First-principles data

We ran r2SCAN on ordered AlP0.375As0.625 [#8] (ordered, space group Cm, 46% unlike pairs) (remark: doubtful: it includes the strain energy of another functional's geometry) and found that its formation energy is -0.67 eV per atom.

When TaSi5C6 [#146] is calculated with PBE, the formation energy is -0.04 eV per atom.

We ran PBE on barium lanthanum iron oxide (BaLaFe2O6) [#155] (remark: doubtful: it includes the strain energy of another functional's geometry) and found that its formation energy is -2.24 eV per atom.

When PtMoSe4 [P2/m] is calculated with PET-MAD-S 1.6 (machine-learned potential) (remark: doubtful: it includes the strain energy of another functional's geometry), the formation energy is -0.35 eV per atom.

We ran WC on In2GaAlS5O [#8] (remark: doubtful: it includes the strain energy of another functional's geometry) and found that its formation energy is -0.85 eV per atom.

We ran r2SCAN on ordered CdTe0.75Se0.25 [#215] and found that its formation energy is -0.60 eV per atom.

We ran MACE-MPA-0 (machine-learned potential) on titanium tantalum niobium carbide (TiTaNbC3) [#156] and found that its formation energy is -0.73 eV per atom.

We ran PBE on lanthanum lead tantalum oxide (LaPb2TaO6) [#12] (remark: doubtful: it includes the strain energy of another functional's geometry) and found that its formation energy is -2.35 eV per atom.

We ran LDA on molybdenum vanadium tin selenide (MoVSn2Se8) [#10] (remark: doubtful: it includes the strain energy of another functional's geometry) and found that its formation energy is -0.38 eV per atom.

When Ag3CdNiSe4 [P-43m] is calculated with SCAN (remark: doubtful: it includes the strain energy of another functional's geometry), the formation energy is -0.06 eV per atom.

We ran PBEsol on hafnium zirconium titanium silicide (HfZrTi2Si4) [#6] and found that its formation energy is -0.88 eV per atom.

We ran MACE-MPA-0 (machine-learned potential) on zirconium molybdenum cobalt silicide (ZrMoCoSi2) [#119] and found that its formation energy is -0.49 eV per atom.

We ran LDA on VN [P63/mmc] (started as P63/mmc) (remark: doubtful: it includes the strain energy of another functional's geometry) and found that its formation energy is -1.58 eV per atom. When VN (cubic, Fm-3m) is measured, the formation enthalpy is -217 kJ/mol.

When TiGe3C4 [#156] is calculated with rSCAN (remark: doubtful: it includes the strain energy of another functional's geometry), the formation energy is 0.21 eV per atom.

We ran PBE on Ho4Ni2InGe4 [C2/m] and found that its formation energy is -0.78 eV per atom.

When gadolinium cobalt silicide (Gd2Co5Si8) [#164] is calculated with PBE+U, the formation energy is -0.62 eV per atom.

We ran PBEsol on PbRu2TiO6 [R3] and found that its formation energy is -1.47 eV per atom.

When hafnium molybdenum titanium nitride (Hf3MoTi2N6) [#12] is calculated with PBEsol, the formation energy is -1.70 eV per atom.

We ran PBE+D3(BJ) on LiH4BiO4 [#10] and found that its formation energy is -1.21 eV per atom.

We ran PBEsol on MgCo3Ni3Sn6 [Cmm2] and found that its formation energy is -0.20 eV per atom.

When LiCoNbO4 [P4322] is calculated with PBE+U, the formation energy is -2.45 eV per atom.

We ran PET-OMat-S (machine-learned potential) on SnCSi14 [#111] and found that its formation energy is 0.11 eV per atom.

When ordered NiSi0.25Ge0.75 [#6] is calculated with WC (remark: doubtful: it includes the strain energy of another functional's geometry), the formation energy is -0.41 eV per atom.

We ran RPBE on sodium silver niobium sulfide (NaAg2NbS4) [#121] (remark: doubtful: it includes the strain energy of another functional's geometry) and found that its formation energy is -0.62 eV per atom.

When barium magnesium antimonide (BaMg2Sb2) [#164] is calculated with PBE+D3(BJ), the formation energy is -0.74 eV per atom.

When titanium digermanide (TiGe2) [#139] is calculated with PBEsol (remark: doubtful: it includes the strain energy of another functional's geometry), the formation energy is -0.34 eV per atom.

When indium carbide (InC) [#194] is calculated with PW91, the formation energy is 1.35 eV per atom.

When calcium strontium titanium oxide (CaSrTi2O6) [#99] is calculated with WC, the formation energy is -3.35 eV per atom.

When zinc(II) sulfide (ZnS) [#186] (P63mc symmetry prior to optimization) is calculated with PBEsol, the formation energy is -0.81 eV per atom. Experimentally, ZnS (sphalerite, F-43m) has a formation enthalpy of -202.9 kJ/mol (298 K).

When RbCrGeO4 [#173] is calculated with PBE+U, the formation energy is -2.05 eV per atom.

We ran r2SCAN on ordered Ge2.5Si0.5N4 [#82] (remark: doubtful) and found that its formation energy is -0.28 eV per atom.

We ran AM05 on ordered Hf0.5Ti0.5O2 [#113] and found that its formation energy is -3.21 eV per atom. In experiments on HfTiO4 (orthorhombic alpha-PbO2 type, disordered, Pbcn), the formation enthalpy is -2034 kJ/mol (powder, 298 K, oxide-melt solution calorimetry with tabulated oxide enthalpies).